## double perovskite CoCa2TeO6, point defect Va_O^× (site 3 of 3), 40-atom simulation cell
HSE12s results
calculated widest gap near the Fermi level: 3.236 eV
calculated gap between filled and empty levels: 3.236 eV
net spin moment of the cell: 12 μB
largest spin moment on one atom: 2.756 μB

## MgLa2ZrO6 in P21/c, Hf substituting for Zr, 1 in 4
TASK results
calculated widest gap near the Fermi level: 5.479 eV
calculated gap between filled and empty levels: 5.479 eV

## Ruddlesden-Popper Ba2SnO4 in I4/mmm
HSE06 results
calculated widest gap near the Fermi level: 4.378 eV
calculated gap between filled and empty levels: 4.378 eV

## tetragonal CaCsHF2 in P4/mmm, point defect Rb_Cs, 1 of 8 replaced
LDA results
calculated widest gap near the Fermi level: 4.015 eV
calculated gap between filled and empty levels: 4.015 eV

## LiCuAl2Se4 in I-4, neutral Li vacancy, 64-atom cell
OFR2 results
remark: doubtful: the moment doesn't fit the electron count, so bands are partly filled on this k-mesh
calculated widest gap near the Fermi level: 1.909 eV
calculated gap between filled and empty levels: 0.000 eV

## triclinic Al2InAs3 in P1, point defect P_As (site 6 of 6), 1 of 12 replaced
HSE06 results
calculated widest gap near the Fermi level: 1.907 eV
calculated gap between filled and empty levels: 1.907 eV

## BiYO2I2, atomically thin sheet
HISS results
calculated widest gap near the Fermi level: 2.987 eV
calculated gap between filled and empty levels: 2.987 eV

## orthorhombic AlTl2F5 in Cmcm
DD-r²SCANH results
calculated widest gap near the Fermi level: 6.878 eV
calculated gap between filled and empty levels: 6.878 eV

## monoclinic Ga3In4ScN8 in Cm, point defect Cd_In (site 2 of 4), 1 of 8 replaced
GGA-PBEsol results
calculated widest gap near the Fermi level: 0.593 eV
calculated gap between filled and empty levels: 0.000 eV

## monoclinic ScLiAs2O7 in C2
HSEsol results
calculated widest gap near the Fermi level: 6.050 eV
calculated gap between filled and empty levels: 6.050 eV

## monoclinic SnMgSi2O6 in C2/c, point defect Mg_Sn^×, 60-atom simulation cell
HLE17 results
calculated widest gap near the Fermi level: 4.351 eV
calculated gap between filled and empty levels: 4.351 eV

## LaAlGeO5 in C2/c
LDA results
calculated widest gap near the Fermi level: 3.712 eV
calculated gap between filled and empty levels: 3.712 eV

## orthorhombic CuLaBaTe3 in Pnma, point defect Se_Te (site 2 of 3), with 4.17% selenium
GGA-PBEsol results
calculated widest gap near the Fermi level: 0.654 eV
calculated gap between filled and empty levels: 0.654 eV

## KGaPH in P3m1, N substituting for P, 1 in 9
HSE06 results
calculated widest gap near the Fermi level: 2.145 eV
calculated gap between filled and empty levels: 2.145 eV

## orthorhombic In2Sr3P4 in Pnnm, point defect Tl_In, with 25% thallium
B3PW91 results
calculated widest gap near the Fermi level: 1.507 eV
calculated gap between filled and empty levels: 1.507 eV

## rhombohedral Al7P4As3 in R3, point defect Ge_P (site 2 of 2), 1 of 12 replaced
HSE06 results
calculated widest gap near the Fermi level: 1.780 eV
calculated gap between filled and empty levels: 0.000 eV

## monoclinic Al3Ga2In2As7 in Cm
HSE06 results
calculated widest gap near the Fermi level: 1.139 eV
calculated gap between filled and empty levels: 1.139 eV

## rhombohedral CdThNAs in R-3m, point defect S_N, 1 of 8 replaced
MS1 results
calculated widest gap near the Fermi level: 0.325 eV
calculated gap between filled and empty levels: 0.325 eV

## La2FeSnO6 in R-3, neutral Sn vacancy, 40-atom cell
r²SCAN+rVV10 results
remark: not the ground state
calculated widest gap near the Fermi level: 0.956 eV
calculated gap between filled and empty levels: 0.956 eV

## tetragonal Ti2BiNaO6 in P4mm, point defect Va_O^× (4-fold site), 30-atom simulation cell
HSE06 results
remark: doubtful
calculated widest gap near the Fermi level: 1.836 eV
experimental value: undoped Ti2BiNaO6 (alloy, R3c): band gap 3.26 eV (diffuse reflectance)

## ZnSiO3 in Ibam
HISS results
remark: doubtful: a label or description may not fit the structure that was computed
calculated widest gap near the Fermi level: 6.370 eV
calculated gap between filled and empty levels: 6.370 eV

## PdPt3Se8, atomically thin sheet
r²SCAN results
calculated widest gap near the Fermi level: 1.061 eV
calculated gap between filled and empty levels: 1.061 eV

## B1 AlN, point defect Ag_Al, 1 of 27 replaced
r²SCAN+D3(BJ)-ATM results
calculated widest gap near the Fermi level: 3.935 eV
calculated gap between filled and empty levels: 0.231 eV
experimental value: undoped AlN (2H, P63mc): band gap 6.2 eV (direct)

## tetragonal ordered GaAs0.8Sb0.2 in I-4m2, point defect Sb_Ga^× (site 2 of 3), 30-atom simulation cell
DD-r²SCANH+SOC results
calculated widest gap near the Fermi level: 0.236 eV
calculated gap between filled and empty levels: 0.236 eV